Computed values

Calculations on a zinc dopant on an aluminum site (Zn_Al) (5-fold site) in Al₆CoLa in P4/mmm (substitution level 1/24) with DFT-PBEsol yield a density of states within about 0.4 eV of the Fermi level of 0.408 states/eV per atom.
With r²SCAN+rVV10, we obtain for Zn substituting for Ni (site 3 of 4) in MoNi9Al2 in P4/mmm (1 in 36) (remark: doubtful: the average over energy may be far from the value at the Fermi level itself, and can even change the other way) a density of states within about 0.4 eV of the Fermi level of 0.621 states/eV per atom.
With HISS, we obtain for a neutral silicon vacancy (V_Si) (site 11 of 15) in ordered Sn₀.₀₆₂₅Si₀.₉₃₇₅ in P3m1 (simulation box of 64 atoms) a density of states within about 0.4 eV of the Fermi level of 0.058 states/eV per atom.
With SOGGA11, we obtain for a platinum dopant on a rhodium site (Pt_Rh) in RhY₃Si₃ in P1̄ (substitution level 1/4) a density of states within about 0.4 eV of the Fermi level of 0.595 states/eV per atom.
As measured, FeO (Fm-3m) has an ordered moment of 4.03 μB (for Fe, for the composition Fe₀.₉₉O, at 8 K, by neutron diffraction, on a powder). Calculations on wüstite (FeO) with LAK yield a density of states within about 0.4 eV of the Fermi level of 0.641 states/eV per atom, a spin polarisation near the Fermi level of -99.80 % and a largest spin moment on one atom of 3.700 μB.
With DFT-r2SCAN, we obtain for Ni₄Fe₂AlMgC₂ in I4/mmm a density of states within about 0.4 eV of the Fermi level of 0.495 states/eV per atom, a highest zone-centre vibration of the computed cell of 851.5 cm⁻¹, a Poisson's ratio (Hill average) of 0.286, a longitudinal speed of sound in a polycrystal of 7.364 km/s, a transverse speed of sound in a polycrystal of 4.030 km/s and an elastic Debye temperature of 611.6 K.
With DFT-r2SCAN, we obtain for Pt4In7Fe in Fd-3m (far pair) a density of states within about 0.4 eV of the Fermi level of 0.420 states/eV per atom, a net spin moment of the cell of 6.288 μB and a largest spin moment on one atom of 3.402 μB.
Calculations on a neutral In vacancy in ScCu9In2 in C2/m (36-atom cell) with DFT-PBEsol yield a density of states within about 0.4 eV of the Fermi level of 0.464 states/eV per atom.
Calculations on Na substituting for Si in Co2AlSi2 in P-3m1 (8.33% Na) with DFT-r2SCAN yield a density of states within about 0.4 eV of the Fermi level of 0.460 states/eV per atom.
With DFT-r2SCAN, we obtain for Y3Au2Ag in P4/mmm a density of states within about 0.4 eV of the Fermi level of 0.626 states/eV per atom.
With optB88-vdW, we obtain for Cu₄Co₃ in R3 a density of states within about 0.4 eV of the Fermi level of 0.898 states/eV per atom, a spin polarisation near the Fermi level of -62.34 % and a largest spin moment on one atom of 1.473 μB.
With DFT-HSE06, we obtain for a neutral copper vacancy (V_Cu) (7-fold site) in Cu₆CaSb₄ in P3 (simulation box of 33 atoms) a density of states within about 0.4 eV of the Fermi level of 0.299 states/eV per atom.